At the r2SCAN+rVV10 level, Fe2HfGe (Fm-3m) shows a cell volume per atom of 12.9 Å3/atom. According to r2SCAN, Ba2La2MgTi3O12(01-18) surface (R-3, No. 148) has an E_surf of 1.13 J/m2. According to PBEsol, TiNiGe half-Heusler has a net magnetization of 0.00 Bohr magnetons per atom. According to r2SCAN with independent particles and G0W0's gap, Ta2O3Cl3 (Amm2, No. 38) (gap: G0W0, wavelength: 419, thickness: 500) has an absorption coefficient at 419 nm of 1.36 per μm, a maximum theoretical power conversion efficiency (PCE) of a solar absorber layer 500 nm thick of 3.6 % and a high-frequency dielectric constant ε_∞ in the independent-particle approximation of 3.52. According to r2SCAN, LiCu3 (Pm-3m, No. 221) has a ΔE_f of 0.00 eV atom⁻¹. At the r2SCAN level, Gd2Cu2O5 (Pbam, No. 55) shows a ΔE_f of -2.35 eV atom⁻¹. At the r2SCAN level, Zr3GeB4 (P-6m2, No. 187) shows a ΔE_f of -0.95 eV atom⁻¹. At the r2SCAN level, Mg3GaN3 (R3m, No. 160) shows a net magnetization of 0.00 Bohr magnetons per atom. At the Boltzmann equation in PET-OMat, on a structure that the potential relaxed and DFT didn't level, MgCrVF6 (Pmn21) (temperature: 300) shows a ratio of coherences' conductivity κ_C to total lattice thermal conductivity at 300 K (Boltzmann equation, machine-learned force field) of 11.91 %, a 4ph share of the total scattering rate of heat-carrying phonons at 300 K (phonon BTE with an ML potential) of 10.9 %, a thermal-conductivity-weighted median phonon mean free path at 300 K from the BTE with a machine-learning interatomic potential of 9.6 nm, a κ_ph(300 K) along a from Boltzmann transport with a machine-learned force field of 9.26 W/mK, a lattice thermal conductivity along the b axis at 300 K from the Boltzmann transport equation with a machine-learning potential of 2.48 W/mK and a κ_L along c at 300 K (MLIP-BTE) of 3.97 W/mK. At the r2SCAN level, Nb5Si3(213) surface (I4/mcm, No. 140) shows a work function of 4.13 eV. At the r2SCAN+rVV10 level, ordered MgIn0.25Ga0.75SbSe (Pm, No. 6) shows a density ρ of 4.52 g/cc, a decomposition energy ΔE_d (compound minus competing phases) of 67 meV/atom and an atomisation energy per atom of 3.33 eV atom⁻¹. According to r2SCAN+rVV10, TiTaN2 (P63/mmc) (remark: the magnetic order is undecided) has a maximum atomic magnetic moment μ_max of 0.27 Bohr magnetons, a μ_0M of 0.12 T, an abs(P(E_F)) of 4 % and an energy by which FM order is favored over the best competing order of 4 meV per magnetic atom. At the r2SCAN level, Li16Cu5Al11 (I-43m, No. 217) shows a ΔE_f of -0.20 eV atom⁻¹. At the r2SCAN+U level, V2WO6 (P321, No. 150) shows a maximum atomic magnetic moment μ_max of 1.56 Bohr magnetons, a μ_0M of 0.49 T and an energy by which FM order is favored over the best competing order of 13 meV per magnetic atom. In experiments on V2WO6 (P42/mnm), the ordered moment is 0.9 μB (for V, neutron powder diffraction). At the r2SCAN level, Ba6Bi7O21 (R-3) shows a polarised reflectance contrast ΔR at 633 nm of 1 points, an imaginary part of the interband dielectric function averaged over 800–2500 nm of 2.7, a volume-normalized absorption cross-section of a small spherical particle in water, averaged over λ = 700–1350 nm of 37.3 μm² per μm³ and a volume-normalized absorption cross-section of a small spherical particle in water, averaged over λ = 400–700 nm of 8.5 μm² per μm³. According to r2SCAN+rVV10, MoN2H2 (P63/mmc, No. 194) has a shear modulus of 72 GPa and an elastic modulus (E) of 172 GPa. According to HSE06, PdPt2P6 (Pbca, No. 61) has a calculated E_g^dir of 1.34 eV. According to r2SCAN, IrO3(10-14) surface (R-3c, No. 167) has an E_surf of 1.04 J/m2. According to r2SCAN+rVV10, Y4Sb3Te5 (P-42m, No. 111) has a shear modulus of 37 GPa and an elastic modulus (E) of 95 GPa. At the HSE06 with spin-orbit coupling where it matters, at 300 K level, CdGe2I6 (R-3, No. 148) (carriers: holes) shows a HSE06 hole DOS mass of 6.04 m₀. At the r2SCAN level, Tb2Rh5P2 (P4/mmm, No. 123) shows a density ρ of 10.28 g/cc, a decomposition energy ΔE_d (compound minus competing phases) of 9 meV/atom and a Fermi-level density of states of 0.36 per eV per atom. According to r2SCAN, KSrBi (Pnma, No. 62) has a cell volume per atom of 42.0 Å3/atom. At the r2SCAN level, the (111) surface of Tb2Hf2O7 (Fd-3m) (remark: may be polar) shows an E_surf of 1.64 J/m2. At the r2SCAN level, Cr3Ni2N (P4132) shows a maximum atomic magnetic moment μ_max of 2.22 Bohr magnetons, a μ_0M of 0.00 T, an abs(P(E_F)) of 0.00 % and an energy by which FM order is favored over the best competing order of -206 meV per magnetic atom. At the r2SCAN with the gap of HSE06, with independent particles level, AgZnSiTe3 (P21/c) shows a largest principal refractive index at 1550 nm of 2.97. At the HSE06+D3 level, As2Se2S (R-3m, No. 166) shows a calculated E_g^dir of 0.66 eV, a calculated band-gap energy (incl. SOC) of 0.57 eV, a density ρ of 5.44 g/cc and a decomposition energy ΔE_d (compound minus competing phases) of 32 meV/atom. Experiment gives As2Se2S (amorphous) an optical gap of 1.62 eV (298 K, photon energy where absorption coefficient is about 8 cm-1, optical transmission). According to r2SCAN+U, Ho3Ni2TaO9 (P21/c, No. 14) has a shear modulus of 85 GPa and an elastic modulus (E) of 221 GPa. According to HSE06+D3, BHS (P63mc, No. 186) has a calculated band-gap energy of 4.64 eV. According to r2SCANh, Ba2YNbO6 (Fm-3m) has a ΔE_f of -3.41 eV atom⁻¹. At the phonons alone in r2SCAN, at 300 K level, Sc2NS (P63/mmc, No. 194) shows an electron MFP at 300 K from r²SCAN of 5.9 nm. According to r2SCAN, Ba4SrCo2N4 (P21/c, No. 14) (temperature: 300) (remark: without scattering by spins) has a highest principal lattice thermal conductivity (LTC) at 300 K from an r2SCAN phonon BTE calculation of 0.96 W/mK, an isotope-pure κ_ph at T = 300 K, averaged over directions (BTE, r2SCAN) of 0.82 W/mK, an aa component of the lattice thermal conductivity tensor at 300 K (BTE with r2SCAN force constants) of 0.83 W/mK, a lattice thermal cond. κ_latt ∥ b (T = 300 K, r2SCAN, Boltzmann eq.) of 0.67 W/mK and a lattice thermal conductivity κ_L in the c direction at 300 K from the phonon BTE with the r2SCAN functional of 0.96 W/mK. According to r2SCAN, pyrochlore Y2V2O7 has a visible light transmittance of a film 10 nm thick of 78 %, a plasmonic figure of merit −ε′/ε″ at 633 nm of 0.00, a R at 633 nm of 21 % and a polarised reflectance contrast ΔR at 633 nm of 0 points.